| Compound | Space group | lab value | Functional | r2SCAN+SOC band gap [eV] |
|---|---|---|---|---|
| C<sub>15</sub>H<sub>12</sub>FN<sub>3</sub>O<sub>2</sub> | P-1 | - | r2SCAN + SOC | 2.89 |
| BaGa2Ge2O8 | P21/c | - | r2SCAN + SOC | 4.12 |
| Ba4NpN5 | I4 | - | r2SCAN + SOC | 0.42 |
| BaSrGaGeN | P2<sub>1</sub>/m | - | r2SCAN + SOC | 0.10 |
| paraelectric tin hexathiohypodiphosphate | - | - | r2SCAN + SOC | 1.99 |
| Na2SrGeS4 | R3c | optical gap 3.8 eV (at an unstated temperature, from the absorption edge) | r2SCAN + SOC | 3.18 |
| Sr<sub>2</sub>(CN<sub>2</sub>)Cl<sub>2</sub> | C2/m | - | r2SCAN + SOC | 4.76 |
| KLiSe | P4/nmm | - | r2SCAN + SOC | 3.10 |
| Rb<sub>2</sub>NaInAs<sub>2</sub> | Ibam | - | r2SCAN + SOC | 1.10 |
| C18H12N2O2Pt | P21/c | - | r2SCAN + SOC | 1.50 |
| Fr<sub>2</sub>MgSe<sub>2</sub> | Ibam | - | r2SCAN + SOC | 2.48 |
| CaZn(SO4)2 | C2/m | - | r2SCAN + SOC | 5.78 |
| CaMgF<sub>4</sub> | C2/c | - | r2SCAN + SOC | 7.90 |
| Cu2ZrTeS2 | C2/m | - | r2SCAN + SOC | 0.24 |
| K<sub>2</sub>SbCl<sub>5</sub> | P2<sub>1</sub>/c | - | r2SCAN + SOC | 3.56 |
| Rb<sub>4</sub>La<sub>3</sub>SbS<sub>8</sub> | R-3m | - | r2SCAN + SOC | 2.42 |